DFT results

Crystal & Symmetry & System & Functional & Remark & Result & measured \\
\hline
FeCo2 & R3m & +3% biaxial strain in the (10-10) plane, other dimensions held & DFT-PBEsol & - & mean in-plane stress, positive in tension 10.70 GPa & - \\
I-gold(I) bromide & - & - & PBE+D3(BJ) & - & calculated smallest direct gap 1.736 eV & - \\
gallium telluride (GaTe) & - & two-dimensional structure & DFT-PBEsol & - & ionization energy 5.34 eV & - \\
double perovskite Na$_{2}$LiAlH$_{6}$ & - & uniaxially strained by -2% along [110] & DFT (r2SCAN) & doubtful & electron effective mass 0.54 electron masses & - \\
Co1 O5 Rb4 Y1 & Cmcm & - & DFT (r2SCAN) & - & largest spin moment on one atom 2.920 μB & - \\
In2 P3 Tl1 & P3m1 & - & PBE0 & - & calculated band gap 1.22 eV & - \\
monoclinic lithium metaborate & - & P = 6 GPa & HSE06@PBE & - & calculated smallest direct gap 8.026 eV & LiBO2 (P21/c) at ambient pressure: optical gap = 7.56 eV (vacuum-UV transmission cutoff) \\
selenium (Se) & Pbam & - & WC & - & density of states within about 0.2 eV of the Fermi level 0.472 states/eV per atom & - \\
Ga1 Hg1 P2 Zn1 & P2/m & - & DFT-PBE & - & formation energy 0.11 eV per atom & - \\
In3 P2 Sb1 & I-4m2 & - & DFT (r2SCAN) & - & calculated band gap 0.33 eV & - \\
Ag1 Al1 & P-6m2 & +0.8% biaxial strain parallel to (0001) & EAM (force field) & doubtful: it relaxed to a cell whose proportions differ from the given one's by over 8% & energy relative to the unstrained cell 1.328 meV/atom; mean in-plane stress, positive in tension 1.533 GPa & - \\
As1 Ga4 N2 P1 & Pm & - & DFT-PBEsol & - & volume 16.1 Å³ per atom & - \\
Al1 Ga1 O3 & R-3 & R-3 atomic arrangement with 62% mixed pairs & PET-OMAD-S (machine-learned potential) & - & energy relative to the R3c order 10.29 meV/atom & - \\
potassium fluoride (KF) & Fm-3m & - & PW91 & - & Poisson's ratio (Hill average) 0.249; longitudinal speed of sound in a polycrystal 4.685 km/s; transverse speed of sound in a polycrystal 2.708 km/s; elastic Debye temperature 331.3 K & Poisson's ratio = 0.274 (298 K), longitudinal speed of sound = 4.63 km/s (rock salt, polycrystal), transverse speed of sound = 2.59 km/s (at 298 K), Debye temperature = 332.8 K (NaCl structure, 0 K, from elastic constants, low-temperature limit) \\
KCuMnS2 & I-4m2 & - & DFT-PBEsol & - & shear modulus (Hill average) 19.70 GPa; Young's modulus (Hill average) 50.67 GPa; elastic constant C11 92.73 GPa; elastic constant C12 20.81 GPa; elastic constant C13 20.26 GPa; elastic constant C33 56.55 GPa & - \\
HfZrO4 & P-4m2 & -3% biaxial strain in the (100) plane & hybrid DFT (HSE06) & - & calculated band gap 5.78 eV & - \\
As1 Cl1 Hg2 & P3m1 & - & PBE+D3(BJ) & without LO-TO splitting & highest zone-center phonon 185 cm⁻¹ & - \\
Fe2 K1 S6 & Fd-3m & P = 4 GPa & DFT-PBE & not the ground state & calculated band gap 0.00 eV & - \\
ordered GaTe$_{0.75}$Se$_{0.25}$ & P3m1 & under uniaxial strain of +3% in the [0001] direction, other dimensions fixed & HSE06@PBE & - & calculated band gap 1.09 eV & - \\
ordered AlTe$_{0.25}$Se$_{0.5}$S$_{0.25}$ & - & two-dimensional structure & DFT (LDA) & doubtful & ionization energy 5.75 eV & - \\
Er1 P2 & P6/mmm & - & DFT-PBEsol & - & density 7.152 g/cm³; mean distance to the nearest neighbour 2.571 Å; lattice constant a 4.089 Å; lattice constant c 3.675 Å; mean distance from the Er site to its 12 nearest neighbours 2.992 Å & - \\
Cd3 S1 Se2 & P-3m1 & - & DFT-PBE & - & density 6.430 g/cm³; mean distance to the nearest neighbour 2.819 Å; lattice constant a 4.000 Å; lattice constant c 9.827 Å; mean distance from the Cd site to its 6 nearest neighbours 2.832 Å & - \\
delta-molybdenum mononitride & P6$_{3}$mc & uniaxially strained by -3% along [0001] & DFT (r2SCAN) & - & uniaxial stress, positive in tension -17.26 GPa & - \\
Co9 Ta2 Ti1 & P4/mmm & - & EAM (force field) & - & lowest optical phonon at the zone centre (negative if imaginary) 83.35 cm⁻¹ & - \\
ST12 germanium & - & uniaxially strained by +1.5% along [110] & hybrid DFT (HSE06) & doubtful: the step to a band edge, which was taken from another method's bands, may not hold here & calculated band gap 0.62 eV & - \\
tetragonal zinc phosphide & - & +3% biaxial strain parallel to (100) & DFT-PBEsol & - & energy relative to the unstrained cell 14.07 meV/atom; mean in-plane stress, positive in tension 4.324 GPa & - \\
ordered Si$_{0.5}$Ge$_{0.5}$ & Pmma & +1% biaxial strain parallel to (001) & DFT-PBEsol & - & lowest optical phonon at the zone centre (negative if imaginary) 94.68 cm⁻¹ & - \\
β-copper(II) selenide & - & +0.8% biaxial strain parallel to (001) & DFT-PBEsol & doubtful & lattice constant c 16.72 Å; strain normal to the (001) plane -0.584 % & - \\
Be1 Cd2 S2 Se1 & Imm2 & - & DFT-PBEsol & without LO-TO splitting & highest zone-center phonon 550 cm⁻¹ & - \\
LaCu2 & P6/mmm & -1.5% biaxial strain in the (11-20) plane & DFT-PBEsol & - & strain normal to the (11-20) plane 1.560 % & - \\
HfSnS4 & Cmmm & +2% biaxial strain in the (001) plane & DFT-PBE & - & lattice constant a 8.730 Å; lattice constant b 8.886 Å; lattice constant c 3.712 Å; density 4.907 g/cm³; mean distance to the nearest neighbour 2.521 Å; shortest distance from Hf to its first shell of neighbours 2.510 Å & - \\
In1 N3 Sc2 & Immm & uniaxially strained by -3.6% along [100] & DFT-PBE & - & hole mass (harmonic mean over directions) 0.548 m_e; energy relative to the unstrained cell 17.47 meV/atom; uniaxial stress, positive in tension -13.29 GPa & - \\